Computed values

- rock-salt BaS (space group Fm-3m), +0.8% biaxial strain in the (111) plane: QSGW calculated smallest direct gap 4.269 eV; vs measured: unstrained BaS (NaCl type, Fm-3m): smallest direct gap = 3.94 eV (single crystal, 2 K, direct gap at X point)
- HfMnAu6 (space group C2/m), +3.6% uniaxial strain along [010], other dimensions held: PET-OMat-S (machine-learned potential) energy relative to the unstrained cell 10.95 meV/atom, uniaxial stress, positive in tension 5.310 GPa
- NaCl-type tin monotelluride: PBEsol+SOC calculated band gap 0.16 eV; vs measured: band gap = 0.3 eV (0 K)
- NbW3S4Se4 (space group Imm2), +1% uniaxial strain along [001]: HSE06+D3(BJ) calculated band gap 0.00 eV
- Ti3VMo4Pd4 (space group I4mm): r2SCAN density of states within about 0.4 eV of the Fermi level 0.628 states/eV per atom
- C4H4O2 (space group P21), at 1 GPa: HSE06+D3 volume 9.5 Å³/atom; vs measured: C4H4O2 (P21) at ambient pressure: volume = 10.37 Å³/atom (118 K, diffraction)
- RuCu3Al5 (space group I-4m2): r2SCAN lattice constant a 3.969 Å, lattice constant c 17.63 Å, density 5.102 g/cm³, mean distance to the nearest neighbour 2.426 Å
- Ba3Y4O9 (space group R3), +2% biaxial strain in the (10-10) plane: HSE06 calculated smallest direct gap 4.852 eV; vs measured: unstrained Ba3Y4O9 (R3): band gap = 5.59 eV (powder, diffuse reflectance)